* parkerite-type Bi2Pd3Se2, [001] axis strained uniaxially by -1.5%: DFT (PBEsol) V/N 21.3 Å^3/atom
* krypton (No. 229): MACE-MPA-0+D3(BJ) (machine-learned potential) V/N 46.5 Å^3/atom
* NiPd2 (No. 139), ISPIN = 1: DFT (PBEsol) V/N 13.2 Å^3/atom
* RbLiGeF6 (P312): PBEsol+D3 V/N 15.0 Å^3/atom
* AlCu2Sr2 (No. 166), ε_biax = -1.2% in the (0001) plane: PET-OMat-S (machine-learned potential) V/N 28.8 Å^3/atom
* As2Sb2TiZr3 (No. 187), P3m1 ordered phase, 15% dissimilar pairs: r2SCAN meta-GGA V/N 21.6 Å^3/atom
* BaTi2O5 (C2/m): PET-OMat-S (machine-learned potential) V/N 13.2 Å^3/atom; vs measured: volume = 12.68 Å³/atom (diffraction)
* BLa3Pb (No. 221): DFT (PBEsol) V/N 29.0 Å^3/atom
* LiPtRhSc (No. 216): vdW-DF-C09 V/N 14.7 Å^3/atom
* TaSi3C4 (Amm2), at 6 GPa: DFT (PBEsol) V/N 11.0 Å^3/atom
* molysite (ferric chloride) (No. 148): rev-vdW-DF2 (remark: not the ground state) V/N 22.7 Å^3/atom; vs measured: volume = 23.04 Å³/atom (diffraction)
* Au3Cu (No. 59), ε_biax = +0.8% in the (001) plane: SevenNet-l3i5 (machine-learned potential) V/N 16.8 Å^3/atom; vs measured: unstrained Au3Cu (Pm-3m): volume = 15.58 Å³/atom (diffraction)
* Cd2Ni3Pt3 (No. 47), FM state: DFT (PBEsol) V/N 14.2 Å^3/atom
* Au3Mg4Sn (No. 166): MS-PBEl V/N 18.8 Å^3/atom
* C14H18Br2N2Pd (No. 2), 4 GPa: r²SCAN+D3(BJ) V/N 8.4 Å^3/atom; vs measured: C14H18Br2N2Pd (P-1) at ambient pressure: volume = 10.39 Å³/atom (100 K, diffraction)
* C8H6Se2 (P21/c), at 1 GPa: rVV10 V/N 11.3 Å^3/atom
* Pd3Pt2Si4 (No. 156), 2.5 GPa: PBEsol+SOC V/N 15.6 Å^3/atom
* In3Ga5P5As3 (Pmm2): MACE-MPA-0 (machine-learned potential) V/N 24.0 Å^3/atom
* Lu3Cu3SeS5 (P31m): r2SCAN meta-GGA V/N 19.9 Å^3/atom
* C16H12N2O8PtS4 (P-1), at 8 GPa: r²SCAN+rVV10 V/N 8.9 Å^3/atom; vs measured: C16H12N2O8PtS4 (P-1) at ambient pressure: volume = 11.49 Å³/atom (173 K, diffraction)
* MnFeGe2 (P4/mmm), -1.5% biaxial strain in the (100) plane: DFT (PBEsol) V/N 11.7 Å^3/atom
* NiAs-type BaO (P63/mmc), -3% biaxial strain in the (10-10) plane: r²SCAN+D4 V/N 19.7 Å^3/atom
* C6Ti2V3W (No. 12): r2SCAN meta-GGA V/N 9.6 Å^3/atom
* SrN (C2/m): r2SCAN meta-GGA V/N 21.5 Å^3/atom
* Co3IrSc4 (No. 123): SevenNet-l3i5 (machine-learned potential) V/N 15.7 Å^3/atom
* Sc3Te2Se2 (C2/m): r2SCAN meta-GGA V/N 25.4 Å^3/atom
* In7GaSe5S3 (P3m1): r²SCAN+D3(BJ) V/N 27.8 Å^3/atom
* Ga4N3P (No. 160): DFT (PBEsol) V/N 13.3 Å^3/atom
* C4H6N4O4 (R-3), at 6 GPa: PBEsol+D3 V/N 7.3 Å^3/atom; vs measured: C4H6N4O4 (R-3) at ambient pressure: volume = 9.41 Å³/atom (293 K, diffraction)
* Mg2CdHg2Te5 (C2): DFT (PBEsol) V/N 34.0 Å^3/atom
* AuCs2K3O2Te (No. 115): DFT (PBEsol) V/N 32.9 Å^3/atom
* C24H20Si (No. 114), ε_biax = -0.5% in the (110) plane: r²SCAN+D3(BJ)-ATM V/N 9.6 Å^3/atom; vs measured: unstrained C24H20Si (P-421c): volume = 10.29 Å³/atom (293 K, diffraction)